With SCAN, we obtain for the (001) facet of tetragonal scheelite bismuth vanadate (space group #88) (11.6 Å thick film) an electron affinity χ of 5.11 eV. With HSE06, we obtain for the (11-20) facet of ordered Ga0.5Al0.5As (space group #160) (4.0 Å thick film) an electron affinity χ of 3.42 eV. Calculations on a 2D sheet of BiSbTe3 (space group #12) (2L) with LDA yield an electron affinity χ of 4.69 eV. With PBEsol, we obtain for the (11-20) facet of CuPt-ordered InAs0.5Sb0.5 (8.9 Å thick film) an electron affinity χ of 4.02 eV. With PBE, we obtain for the (11-20) facet of ordered Mg0.2Zn0.8S (space group #160) (3.9 Å thick film) an electron affinity χ of 3.23 eV. With PBEsol, we obtain for the (001) facet of indium(I) iodide (space group #63) (14.1 Å thick film) an electron affinity χ of 3.65 eV. With SCAN, we obtain for the (100) facet of In3PAs2 (space group #5) (12.6 Å thick film) an electron affinity χ of 4.08 eV. Calculations on the (110) facet of zinc-blende aluminum antimonide (8.7 Å thick film) with revPBE+D3 yield an electron affinity χ of 3.98 eV. Experiment gives the (110) surface of AlSb (F-43m) an electron affinity of 3.6 eV ((110) face, photoelectric threshold minus the band gap). Calculations on the (001) facet of KO4Cl (space group #62) (7.4 Å thick film) with PBE yield an electron affinity χ of 1.97 eV. Calculations on the (100) surface of Cs2S3 (space group Cmc21) (3.9 Å film) with PBE yield an electron affinity χ of 2.72 eV. With HSE06@PBE, we obtain for the (001) facet of baddeleyite-type hafnium oxide (5.2 Å thick film) an electron affinity χ of 2.25 eV. When HfO2 (phase not stated) is measured, the electron affinity is 2.5 eV. With PBE0@PBE, we obtain for the (110) facet of B2 potassium iodide (6.1 Å thick film) an electron affinity χ of 1.44 eV. Experiment gives KI (Fm-3m) an electron affinity of 1.1 eV. Calculations on the (11-20) facet of NaYAsBr (space group #160) (4.1 Å thick film) with LDA yield an electron affinity χ of 3.09 eV. With HSE06@PBE, we obtain for the (110) facet of ordered Cs0.5K0.5F (space group #123) (5.7 Å thick film) an electron affinity χ of 0.69 eV. With PBE, we obtain for the (010) surface of Ge2BiSbTe5 (space group Cm) (6.2 Å film) an electron affinity χ of 3.77 eV. With PBE0@PBE, we obtain for the (110) facet of calcium sulfate (space group #216) (6.0 Å thick film) an electron affinity χ of 1.54 eV. Calculations on the (110) facet of zinc-blende mercury selenide (space group #216) (8.8 Å thick film) with r²SCAN+D3(BJ) yield an electron affinity χ of 4.70 eV. With PBE, we obtain for the (110) surface of TaCoSb (space group F-43m) (8.4 Å film) an electron affinity χ of 4.50 eV. With HSE06@PBE, we obtain for the (001) surface of rock-salt NaBr (space group Fm-3m) (14.8 Å film) an electron affinity χ of 1.82 eV. Measurements on NaBr (Fm-3m) find an electron affinity of 0.4 eV (experimental parameter quoted from the review by Poole et al.). Calculations on the (110) facet of lead telluride (space group #225) (18.1 Å thick film) with PBE yield an electron affinity χ of 3.98 eV. When PbTe (Fm-3m) is measured, the electron affinity is 4.6 eV (photoemission). Calculations on a sheet of SnS2 with r2SCAN yield an electron affinity χ of 5.15 eV. With PBE, we obtain for the (010) surface of Ba2Bi2O2Se3 (space group C2/m) (8.3 Å film) an electron affinity χ of 2.67 eV. Calculations on the (110) facet of zinc-blende Sn0.5Ge0.5 (11.0 Å slab, dangling bonds saturated with H) with PBE yield an electron affinity χ of 4.16 eV. With r2SCAN, we obtain for the (11-20) facet of sodium tantalum nitride NaTaN2 (space group #166) (4.7 Å thick film) an electron affinity χ of 3.00 eV.